Calculated properties

Si₃C (P3m1), biaxially strained by +0.8% in the (0001) plane; Tersoff (force field); average volume per atom 15.1 Å³ per atom
HfN (P6₃/mmc), optimized from the NiAs prototype; WC (remark: doubtful: it includes the strain energy of another functional's geometry); energy per atom referenced to the P63/mmc structure 336.5 meV atom⁻¹
Ti₃Co₃Ge₂Si (P6̄), biaxially strained by +2% in the (0001) plane; PBEsol; unit cell dimension a 6.154 Å; c 3.647 Å; crystallographic density D_x 6.855 g/cm^3; mean nearest-neighbor separation 2.415 Å; shortest Si–neighbor distance in the first coordination shell 2.322 Å; d_max from Si to its first coordination shell 2.558 Å
NaBaZrBiO₆ (F4̄3m), biaxially strained by -0.5% in the (001) plane; PBEsol; crystallographic density D_x 6.490 g/cm^3; mean nearest-neighbor separation 2.236 Å; shortest O–neighbor distance in the first coordination shell 2.057 Å; d_max from O to its first coordination shell 2.092 Å; lattice strain Δd/d_0 of the (001) planes 0.225 %
HfSiO₄ (C2/m); PBEsol; formation energy -3.13 eV atom⁻¹ [measured: HfSiO4 (hafnon (zircon structure), I41/amd): formation enthalpy = -2050.6 kJ/mol (298 K, drop solution calorimetry)]
SnMgO₂ (P4mm); LDA; formation energy -1.82 eV atom⁻¹
GeSiO2S2 (C2); HSE06@PBE; computed min. direct gap 3.573 eV
ordered Ta₀.₂₅Nb₀.₇₅As₀.₅P₀.₅ (Pmm2), -3.6% (001) biaxial strain, out-of-plane dimension fixed; r²SCAN; strain energy 70.98 meV atom⁻¹; half-trace of the in-plane stress tensor (compression negative) -20.24 GPa
ordered SrZr₀.₂₅Hf₀.₇₅O₃ (Pmmm), at 2 gigapascals; PBEsol; m_e* 0.47 m₀
MnFeCo₃Ni₃ (R3̄m), biaxially strained by +0.75% in the (0001) plane; MEAM (force field); average volume per atom 11.3 Å³ per atom
Au₂PbS₃ (Cc), uniaxial strain ε = -0.5% along [010]; PET-OMat-S (machine-learned potential) (remark: doubtful); average volume per atom 35.4 Å³ per atom
Ga₅AlAs₆ (P3m1), biaxially strained by +1.2% in the (0001) plane; HSE06@PBE; computed min. direct gap 1.119 eV
Mn (Fm3̄m); PET-OMat-S (machine-learned potential); polycrystalline P-wave velocity 4.367 km s⁻¹; aggregate shear-wave velocity V_S 2.720 km s⁻¹; Debye temperature derived from elastic moduli 399.1 K [measured: Mn (A12, I-43m): transverse speed of sound = 3280 m/s; Mn (α, I-43m): longitudinal speed of sound = 5560 m/s, or 5.56 km/s (293 K), Debye temperature = 418 K (0 K, calorimetric)]
CaH₂O₂ (P3̄m1); rev-vdW-DF2; reciprocal of the direction-averaged inverse hole effective mass 1.255 m₀; modulus of rigidity (Hill average) 23.24 GPa; VRH Young's modulus 57.98 GPa; elastic constant C11 106.2 GPa; elastic constant C12 33.27 GPa [measured: shear modulus = 20.9 GPa (single crystal, Brillouin scattering), Young's modulus = 38 GPa, C11 = 102.8 GPa (single crystal, Brillouin scattering), C12 = 36.18 GPa (portlandite)]
CrMn₂Ni₃P₃ (Amm2), biaxially strained by -3% in the (010) plane; PBEsol; computed E_g 0.00 eV
CsLiO (P6₃/mmc); SCAN; average volume per atom 17.5 Å³ per atom
GaAlSe3 (R-3); PBEsol (remark: doubtful: the gap is so narrow that the bands may be crossed or inverted); computed E_g 0.07 eV
ordered W₀.₅Mo₀.₅Sb (P6̄m2), biaxially strained by +1.6% in the (101̄0) plane; PBE; average volume per atom 20.3 Å³ per atom
ordered HgS₀.₂₅Te₀.₅Se₀.₂₅ (Pmm2); LDA; average volume per atom 29.7 Å³ per atom
CsPbIClBr (Pmmm), +1.5% shear deformation between [010] and [100]; HSE06@PBE; computed min. direct gap 1.905 eV
In₂Ga₃ScN₆ (P3m1); RPBE; reciprocal of the direction-averaged inverse hole effective mass 0.535 m₀
SnS₂ (I4̄2d); LDA; reciprocal of the direction-averaged inverse hole effective mass 0.418 m₀
NaBiS₂ (R3̄m), at 4.5 gigapascals; GW (G₀W₀@PBE); computed min. direct gap 2.165 eV [measured: NaBiS2 (alloy, Fm-3m): band gap = 1.4 eV (nanostructure, optical absorption)]
ordered PbHf₀.₅Ti₀.₅O₃ (I4mm); r²SCAN; unit cell dimension a 5.678 Å; c 8.233 Å; crystallographic density D_x 9.219 g/cm^3; mean nearest-neighbor separation 2.063 Å; shortest Hf–neighbor distance in the first coordination shell 1.950 Å; d_max from Hf to its first coordination shell 2.279 Å
PdNi₃SiGe₃ (Pm); PBE; computed E_g 0.00 eV
Y₂HfTiO₇ (Cm); PBE; m_e* 2.39 m₀
TaNS (P2₁/c); SevenNet-0 (machine-learned potential); average volume per atom 13.5 Å³ per atom
rock-salt PbTe (Fm3̄m), uniaxial strain ε = +2.4% along [001]; r²SCAN; lowest q = 0 optical phonon frequency ν_opt (minus sign if imaginary) -37.39 1/cm
K3Cl2Br (I4/mmm), +2% uniaxial strain along [110]; PBEsol; strain energy 1.292 meV atom⁻¹; σ (uniaxial, tension positive) 0.678 GPa
cristobalite-like BAsO₄, uniaxial strain ε = +3% along [110]; PBE0@PBE; computed E_g 7.04 eV
IrCo3Si4 (R3), +4.5% shear strain between [0001] and [1-100]; HSE06; computed E_g 0.00 eV
K₅RbS₆ (Amm2), -4.5% (100) biaxial strain, out-of-plane dimension fixed; PBE; mean nearest-neighbor separation 2.634 Å; shortest K–neighbor distance in the first coordination shell 3.065 Å; d_max from K to its first coordination shell 3.235 Å